Computed values

CsRbMnF5 (Pmmm); r2SCAN+U; electron occupation of the 2p subshell per fluorine atom: 5.7; occupied F 2p band centre relative to the VBM: -3.41 eV
copper platinum tin sulfide (CuPtSnS4) (Imma), 119Sn Mössbauer effect; r²SCAN; δ_IS (Sn, rel. to CaSnO3 or SnO2): 1.50 mm/s; QS(Sn): 0.46 mm/s; electric field gradient (EFG) V_zz at tin nuclei: -5.56 ×10²¹ V/m²; quadrupole asymmetry parameter for tin: 0.10
inverse perovskite AlCSc3; r²SCAN; wavelength of the reflectance dip: 690 nm; reflectance R(λ_dip): 39 %
ordered LaPt2Sn1.5Ge0.5 (P-4m2); r²SCAN; imaginary part of the interband dielectric function at 3 eV: 8.9; imaginary part of the interband dielectric function at 5 eV: 7.6
NpO8Pb2Te (P2_1/c); r²SCAN; mean Bader charge on lead atoms: 1.48 e; mean Bader charge on neptunium atoms: 2.88 e; mean Bader charge on tellurium atoms: 3.41 e; mean Bader charge on oxygen atoms: -1.16 e
Th2Al intermetallic (I4/mcm); r²SCAN; bandwidth of hyperbolic dispersion: 0.00 eV; avg. Im ε_inter for λ from 800 to 2500 nm: 77
cesium potassium mercury chloride (CsKHgCl4) (P2_1/m); r2SCAN+rVV10; Hg–Cl nearest-neighbor distance: 2.47 Å; K–Cl nearest-neighbor distance: 3.12 Å; Cs–Cl nearest-neighbor distance: 3.35 Å
cobalt gallium germanide (Co2GaGe) (P4/mmm); r²SCAN; Co 3d partial density of states at the Fermi level per eV per Co atom: 0.38; Ga 4s partial density of states at the Fermi level per eV per Ga atom: 0.034; Ga 4p partial density of states at the Fermi level per eV per Ga atom: 0.14; Ge 4s partial density of states at the Fermi level per eV per Ge atom: 0.058; Ge 4p partial density of states at the Fermi level per eV per Ge atom: 0.13
gadolinium aluminum chromium sulfide (Gd3AlCrS7) (P1); r²SCAN; effective mass of electrons: 8.80 m_e
CoNiRh (Imm2); r²SCAN; imaginary part of the interband dielectric function at 3 eV: 15; imaginary part of the interband dielectric function at 5 eV: 5.1
lead manganese bromide (Pb3MnBr8) (C222); r2SCAN+U+rVV10; theoretical minimum direct band gap: 2.56 eV; theoretical E_gap with SO coupling: 1.72 eV
Sc4RuIr2Sn intermetallic (R-3m); r²SCAN; theoretical E_gap with SO coupling: 0.00 eV
UI3Br (Cmcm); r2SCAN+rVV10; effective mass of electrons: 12.00 m_e
USbS (P4/nmm); r²SCAN; density of states at the Fermi level with spin-orbit coupling: 0.51 per eV per atom
Sr4CeHfO8 (P2/m); r2SCAN shifted to the HSE06 gap; zero-frequency electronic refractive index: 1.89; electronic part of the relative permittivity (ε_el): 3.58; 589 nm refractive index: 1.92; birefringence in the long-wavelength limit: 0.047; birefringence at 589 nm: 0.053; V_d: 39
YAu3Al2 intermetallic (Cmmm); r²SCAN; electric field gradient (EFG) V_zz at yttrium nuclei: 5.73 ×10²¹ V/m²; quadrupole asymmetry parameter for yttrium: 0.74; electric field gradient (EFG) V_zz at aluminum nuclei: 0.53 ×10²¹ V/m²; quadrupole asymmetry parameter for aluminum: 0.92; Al quadrupolar coupling magnitude: 1.87 MHz; highest Al NQR frequency: 0.502 MHz
CsAgCl2 (Cmcm); r2SCAN+rVV10; electron mass parallel to the a-axis: 0.39 m_e; effective electron mass in the c direction: 0.43 m_e; electron effective mass along the b axis: 0.43 m_e
Cu3Si (C2/m); r²SCAN; unscreened Drude plasma energy: 7.49 eV; smallest principal Drude plasma energy ħω_p: 6.97 eV; lowest volume plasmon energy E_p: 17.91 eV; −ε_1/ε_2 at 633 nm: 0.48; solar absorptance α_s (opaque): 29 %; daylight transmittance of a 10 nm film: 23 %
barium thulium cobalt oxide (BaTm2CoO5) (Pnma); r2SCAN+U; effective electron mass in the c direction: 5.8 m_e; electron mass parallel to the a-axis: 6.3 m_e; electron effective mass along the b axis: 7.4 m_e
Sr3Ag4Sn4 (Immm); r²SCAN; bandwidth of hyperbolic dispersion: 0.00 eV; avg. Im ε_inter for λ from 800 to 2500 nm: 22
Pd2O2F3 (C2/c); r²SCAN; net spin moment: 0.0 μ_B/atom
plutonium nickel arsenide (PuNiAs) (P6_3/mmc); r²SCAN; theoretical energy band gap: 0.0 eV
CsYMgS3 (Cmcm); r2SCAN+rVV10; mean Bader charge on cesium atoms: 0.83 e; mean Bader charge on yttrium atoms: 2.03 e; mean Bader charge on magnesium atoms: 1.66 e; mean Bader charge on sulfur atoms: -1.51 e
PuRhHg intermetallic (Cmcm); r²SCAN; Rh–Hg nearest-neighbor distance: 2.75 Å; Pu–Rh nearest-neighbor distance: 2.80 Å
calcium scandium zirconium nitride (CaScZr2N4) (Imma); r²SCAN; wavelength of the reflectance dip: 670 nm; reflectance R(λ_dip): 2 %
C2Cl4S2 (P2_1/c); r2SCAN+rVV10 shifted to the HSE06 gap; absorption threshold for vertical transitions at α = 1 μm⁻¹: 4.30 eV; theoretical onset energy in excess of the band gap E_g: 0.04 eV; absorption threshold for vertical transitions at α = 10 μm⁻¹: 4.47 eV; direct optical absorption coefficient α at λ = 589 nm: 0.00 per μm; photovoltaic efficiency limit of a 0.5 μm film from direct optical transitions: 0.0 %
potassium zinc manganese chloride (KZnMnCl5) (C2/c); r2SCAN+U+rVV10; effective mass of holes at 3° to the c-axis: 2.7 m_e; hole eff. mass (3° from bc-plane normal): 29 m_e
calcium platinum boride (CaPt2B) (P6_222); r²SCAN; electron occupation of the 5d subshell per platinum atom: 9.0; occupied Pt 5d band center relative to the Fermi level: -3.46 eV; electron occupation of the 2p subshell per boron atom: 2.6; occupied B 2p band center relative to the Fermi level: -4.13 eV
magnesium uranium nitride (Mg3UN4) (I4/mmm); r²SCAN; effective electron mass in the c direction: 40 m_e
ordered LiInTe0.5Se1.5 (C2); HSE06; theoretical minimum direct band gap: 2.40 eV; theoretical E_gap with SO coupling: 2.25 eV; theoretical min. direct gap (incl. SOC): 2.25 eV
barium yttrium palladium selenide (BaY2PdSe4) (Cmcm); r2SCAN+rVV10; valence-band separation E_v1 − E_v2: 0.08 eV
h-boron nitride; GW (G0W0 from r2SCAN); theoretical minimum direct band gap: 5.68 eV; quasiparticle residue at the top of the valence band: 0.80; quasiparticle renormalization factor Z at the CBM: 0.83; vs experimental value: BN (hexagonal (layered), P63/mmc): smallest direct gap 6.42 eV (film, 300 K, photocurrent excitation spectroscopy)